First-principles data

Within r2SCAN meta-GGA, Ni2AgSn (Ama2) (pressure: 8 GPa) is found to have a volume of 13.8 Å³ per atom.
Within PET-OMAD-S (machine-learned potential), Li2HgGeS3Se (Cm) is found to have a volume of 21.6 Å³ per atom.
Within r2SCAN meta-GGA, Al4NP2As (P3m1) (pressure: 7.5 GPa) is found to have a volume of 17.1 Å³ per atom.
B2S2O9 (C2) was studied in rev-vdW-DF2, where its volume equals 10.7 Å³ per atom.
Within PET-MAD-S 1.6 (machine-learned potential), In7Pb5 (Pmm2) ((001)-plane biaxial strain: +1.5%) (remark: doubtful: it relaxed to a cell whose proportions differ from the given one's by over 8%) is found to have a volume of 28.5 Å³ per atom.
Within MEAM (force field), VPd2 (Immm) is found to have a volume of 14.4 Å³ per atom. When it is measured, the volume is 14.18 Å³/atom (diffraction).
Within BEEF-vdW, sodium bisulfide (P21/m) is found to have a volume of 17.6 Å³ per atom.
Within r2SCAN meta-GGA, Cd3Mg5Te8 (R3m) is found to have a volume of 34.3 Å³ per atom.